[DFT-r2SCAN] HfSbS in C2/m: states at Fermi level with spin-orbit coupling = 0.30 per eV per atom
[DFT-r2SCAN] hexagonal InZnLa in P6_3/mmc: electrons per atom (filled shells, In 5s) = 1.3, band centre from the Fermi level (filled shells, In 5s) = -5.58 eV, electrons per atom (filled shells, In 5p) = 2.7, band centre from the Fermi level (filled shells, In 5p) = -1.60 eV
[DFT-r2SCAN] monoclinic Al3Cr2V4C3 in C2/c: states at the Fermi level per eV per atom of its element (V 3d) = 0.78, states at the Fermi level per eV per atom of its element (Cr 3d) = 0.82, states at the Fermi level per eV per atom of its element (Al 3p) = 0.093, states at the Fermi level per eV per atom of its element (C 2p) = 0.049
[DFT-r2SCAN] orthorhombic Rh2BaGe4S6 in Pbca: elastic constant (C11) = 179 GPa, elastic constant (C12) = 29.5 GPa, elastic constant (C13) = 32.7 GPa, elastic constant (C22) = 189 GPa, elastic constant (C23) = 30.7 GPa, elastic constant (C33) = 164 GPa
[DFT-r2SCAN] orthorhombic Rh2Co3Ca2B4 in Fmmm: electrons per atom (filled shells, Co 3d) = 7.9, band centre from the Fermi level (filled shells, Co 3d) = -1.85 eV, electrons per atom (filled shells, Rh 4d) = 8.3, band centre from the Fermi level (filled shells, Rh 4d) = -2.89 eV, electrons per atom (filled shells, B 2p) = 2.6, band centre from the Fermi level (filled shells, B 2p) = -3.38 eV
[DFT-r2SCAN] Zr5NiAs3 in P63/mcm: permittivity at 633 nm (ε1) = 2.8, permittivity at 633 nm (ε2) = 20
[DFT-r2SCAN] tetragonal CuNiCaAs2 in I-4m2: field gradient Vzz (As) = 16.7 ×10²¹ V/m², field gradient's asymmetry (As) = 0.06, quadrupole coupling size (As) = 126 MHz, highest NQR line (As) = 62.9 MHz
[r²SCAN+U] cubic MnCe2O4 in Fd-3m (remark: One compound that might be among its lowest competing phases, Ce16O27 (from the Materials Project, space group P1, with 86 atoms in its primitive cell), went uncalculated, so the energy above the hull may be too low): energy above hull = 224 meV/atom
[r²SCAN+U] tetragonal TaCrSr2O6 in I4/m: mean Bader basin volume (Sr) = 15.6 Å³, mean Bader basin volume (Cr) = 7.4 Å³, mean Bader basin volume (Ta) = 8.7 Å³, mean Bader basin volume (O) = 12.5 Å³
[r²SCAN+rVV10] trigonal Y2N in P-3m1: states at the Fermi level per eV per atom of its element (Y 4d) = 0.57, states at the Fermi level per eV per atom of its element (N 2p) = 0.058
[DFT-r2SCAN] rhombohedral RhCo3Ti4 in R-3m: field gradient Vzz (Rh) = -1.64 ×10²¹ V/m², field gradient's asymmetry (Rh) = 0.00
[DFT-r2SCAN] hexagonal Cr2AsSe in P-6m2: colour CIELAB (L*) = 65, colour CIELAB (a*) = -2, colour CIELAB (b*) = 0.00, colour CIELAB (C*) = 2
[DFT-r2SCAN] monoclinic TlK2Rb3F6 in C2/m: mean Bader charge (Rb) = 0.88 e, mean Bader charge (K) = 0.88 e, mean Bader charge (Tl) = 0.82 e, mean Bader charge (F) = -0.87 e
[r²SCAN+rVV10] orthorhombic VNaCsTe3 in Cmcm: mean spins with what they induce (V) = 1 μB
[DFT-r2SCAN] tetragonal Ir4Cr3V in I4/mmm: nearest neighbours (Cr–Ir) = 2.63 Å, nearest neighbours (V–Ir) = 2.63 Å
[DFT-r2SCAN] Fe5IrSi2 in P-4m2: resistivity times mean free path along worst axis = 9.94 ×10⁻¹⁶ Ω m², spin polarisation of current = 48 %
[DFT-r2SCAN] tetragonal Zn2PtMn in I4/mmm: shear modulus = 61.3 GPa, Young's modulus = 161 GPa, Poisson ratio = 0.32, density = 11.1 g/cm³, hydrostatic bulk modulus = 145 GPa, universal anisotropy index = 0.99
[r²SCAN+rVV10] trigonal Gd2TeS2 in P-3m1: distance to the next valence band of its spin = 0.25 eV
[r²SCAN+rVV10] monoclinic Zr3In2Te6 in C2/m: permittivity at 633 nm (ε1) = 5.8, permittivity at 633 nm (ε2) = 10
[DFT-r2SCAN] CdPd2PtO6 in Cmmm: reflectance (450 nm) = 39 %, reflectance (550 nm) = 46 %, reflectance (633 nm) = 47 %, reflectance (650 nm) = 48 %
[DFT-r2SCAN] monoclinic ZnAgSrF6 in C2/c: energy above hull = 69 meV/atom, cohesive energy = 3.93 eV/atom, density = 4.51 g/cm³
[r²SCAN+rVV10] BiInSeS2 in P21/m: electron mass (along b) = 0.19 m_e, electron mass (normal to the bc plane) = 0.50 m_e, electron mass (along c) = 0.54 m_e
[r²SCAN+rVV10] orthorhombic Au2BaSiSe4 in I222: elastic constant (C44) = 5.0 GPa, elastic constant (C55) = 12.5 GPa, elastic constant (C66) = 18.9 GPa
[DFT-r2SCAN] tetragonal BiAl2Sc5 in I4/mcm: absorption of a small sphere in water (400 to 700 nm) = 19 μm²/μm³, absorption of a small sphere in water (700 to 1350 nm) = 5.6 μm²/μm³